{"compound": "ordered Ga₀.₇₅Al₀.₂₅BN₂", "space_group": "Pm, No. 6", "system": "carbon substitutional on nitrogen (C_N) (site 2 of 8), 6.25% C substitution", "method": "mBEEF", "remark": "doubtful: the moment doesn't fit the electron count, so bands are partly filled on this k-mesh", "net spin moment of the cell [μB]": 0.500, "largest spin moment on one atom [μB]": 0.177}
{"compound": "Pb2SnSSe2", "space_group": "P-3m1", "system": "(11-20) surface, 8.5 Å film", "method": "r2SCAN+rVV10", "calculated band gap [eV]": 1.05}
{"compound": "ScI₃", "space_group": "R3̄, No. 148", "method": "HSE06+D3", "calculated smallest direct gap [eV]": 3.397}
{"compound": "Ag₂MgGeS₄", "space_group": "I4̄, No. 82", "system": "phosphorus substitutional on sulfur (P_S), 1 in every 16 substituted", "method": "PBEsol", "substitution energy [eV]": 1.81}
{"compound": "wolframite-type MoMgO₄", "space_group": "P2/c, No. 13", "system": "(010) surface, slab thickness = 17.1 Å", "lab value": "MoMgO4 (C2/m): optical gap 4.97 eV (the energy at which the edge's Urbach tails converge, from 100 to 500 K, by optical absorption, on a single crystal)", "method": "HISS", "calculated smallest direct gap [eV]": 4.910}
{"compound": "delafossite CuScO₂", "space_group": "R3̄m, No. 166", "system": "manganese substitutional on scandium (Mn_Sc), 1 in every 13 substituted", "method": "HSE06", "remark": "doubtful: it includes the strain energy of another functional's geometry", "substitution energy [eV]": 5.16}
{"compound": "CrEuO₄", "space_group": "I4₁/amd, No. 141", "system": "(110) surface, slab thickness = 5.2 Å", "method": "PBEsol", "net moment [μB per atom]": 1.17}
{"compound": "Hf3PtAl3Ge2", "space_group": "P-62m", "system": "(10-10) surface, 11.7 Å film", "method": "r2SCAN+SOC", "remark": "doubtful: it includes the strain energy of another functional's geometry", "surface energy [J/m²]": 1.34}